Simulation summary

formula & space group & system & functional & remark & highest optical phonon frequency at Γ [cm⁻¹] & measured \\
\hline
Ba2Zn3 & Immm & - & PBEsol & without LO-TO splitting & 194 & - \\
AlB2-type zirconium diboride & - & - & LDA & without LO-TO splitting & 795 & - \\
CoCsO2 & P4/nmm & - & HSE06 & not the ground state; doubtful: two programs disagree under PBEsol; without LO-TO splitting & 799 & - \\
Ag2Sn3 & P-3m1 & - & r2SCAN & without LO-TO splitting & 128 & - \\
AlHf2Ni & Pmm2 & - & HSE06 & without LO-TO splitting & 338 & - \\
O8Ta2W & Cm & - & r2SCAN & without LO-TO splitting & 998 & - \\
titanium orthosilicate (TiSiO4) & I-4 & - & rigid-ion Morse (force field) & without LO-TO splitting & 1057 & - \\
Cu7Si & Fm-3m & - & GFN1-xTB (tight binding) & without LO-TO splitting & 165 & - \\
FrAgF5 & C2/m & - & HSE06 & without LO-TO splitting & 620 & - \\
AlGa3P3Sb & Amm2 & - & PET-OMAD-S (machine-learned potential) & without LO-TO splitting & 437 & - \\
Ba2F6Pb & Immm & +1.6% biaxial strain in the (010) plane, other dimensions held & HSE06 & without LO-TO splitting & 296 & - \\
AuGaI4 & I-4 & - & PBEsol & without LO-TO splitting & 210 & - \\
GeO2 & I-4 & - & PBEsol & without LO-TO splitting & 913 & GeO2 (rutile-type, P42/mnm): highest zone-centre phonon 873 cm⁻¹ (300 K, micro-Raman spectroscopy) \\
Ti3Pt4 & I4/mmm & +0.8% uniaxial strain along [100] & PBEsol & without LO-TO splitting & 269 & - \\
Cu3W & Pm-3m & - & N12 & doubtful; without LO-TO splitting & 180 & - \\
Al3Cu2 & P-3m1 & - & PET-MAD-S 1.6 (machine-learned potential) & without LO-TO splitting & 360 & - \\
Ba2F6Mg & I4/mmm & +1.5% biaxial strain in the (001) plane, other dimensions held & PBEsol & without LO-TO splitting & 534 & - \\
1T-hafnium disulfide & P-3m1 & at 4 GPa & optB88-vdW & without LO-TO splitting & 352 & HfS2 (1T, P-3m1) at ambient pressure: highest zone-centre phonon 337.4 cm⁻¹ (single crystal, 300 K, Raman scattering) \\
RbInO2 & R-3m & - & LDA & without LO-TO splitting & 482 & - \\
SbTlF6 & R-3 & - & PBEsol & without LO-TO splitting & 598 & - \\
Ca2Y6Ga3Si & I4mm & - & r2SCAN & without LO-TO splitting & 251 & - \\
CdHgS8Zn6 & P3m1 & - & Stillinger-Weber (force field) & without LO-TO splitting & 461 & - \\
Al2GeS & I-42d & - & PET-OMAD-S (machine-learned potential) & without LO-TO splitting & 391 & - \\
CdMgS2 & Pmn21 & +1.2% uniaxial strain along [001] & r2SCAN & without LO-TO splitting & 351 & - \\